Simulation summary

In experiments on BaSiN2 (Cmce), the volume is 15.09 Å³/atom (150 K, diffraction).
Task: estimate the HSE06 hybrid DFT result for BaSiN2 (I-42d, #122).
Answer: atomic volume 14.3 A^3/atom

Q: What does HSE06 hybrid DFT give for NbSiSb (P4/nmm, #129)?
A: The atomic volume is 18.0 A^3/atom.

Q: What does DFT (PBEsol) give for InAl3N3P (Pm, #6) (-2.25% biaxial strain in the (001) plane, other dimensions held)?
A: The strain energy is 15.98 meV per atom and the ⟨σ_∥⟩ (tension positive) is -8.470 GPa.

Task: estimate the rev-vdW-DF2 result for CdZn4Se2Te3 (R3m, #160) (remark: doubtful: the result may owe much to the strain of another method's geometry).
Answer: computed band-gap energy 0.45 eV

Task: estimate the DFT-LDA result for PtCoO2 (R-3m).
Answer: density of electronic states g(E) within roughly 0.2 eV on either side of the Fermi level 0.201 states/eV per atom and average Fermi velocity 5.712 10⁵ m/s

Q: What does DFT (PBEsol) give for ordered NbAs0.125P0.875 (Cmm2, #35) (at 6 GPa)?
A: The atomic volume is 15.3 A^3/atom.

Q: What does HSE06 hybrid DFT give for Nb5TaC3N3 (P3m1, #156)?
A: The computed band-gap energy is 0.00 eV.

Task: estimate the PET-MAD-S 1.6 (machine-learned potential) result for ZnSiN2 (R-3m) (+2.4% uniaxial strain along [0001]).
Answer: strain energy 7.540 meV per atom and axial stress under uniaxial loading (tensile positive) 11.84 GPa

Task: estimate the optB88-vdW result for gamma-TiCu (P4/nmm, #129) (-2.4% biaxial strain in the (100) plane).
Answer: density of electronic states g(E) within roughly 0.2 eV on either side of the Fermi level 0.622 states/eV per atom, average Fermi velocity 3.792 10⁵ m/s, strain energy 9.324 meV per atom and ⟨σ_∥⟩ (tension positive) -4.253 GPa

Task: estimate the DFT (PBEsol) result for TiSi4C5 (I-4m2, #119) (remark: without LO-TO splitting).
Answer: ω_max(Γ) 879 cm⁻¹

Q: What does DFT (PBEsol) give for SrZrN2 (R-3m, #166) (+1.2% biaxial strain in the (0001) plane)?
A: The strain energy is 4.562 meV per atom and the ⟨σ_∥⟩ (tension positive) is 4.300 GPa.

Q: What does WC give for TaW2Mo (Immm, #71)?
A: The density of electronic states g(E) within roughly 0.4 eV on either side of the Fermi level is 0.444 states/eV per atom.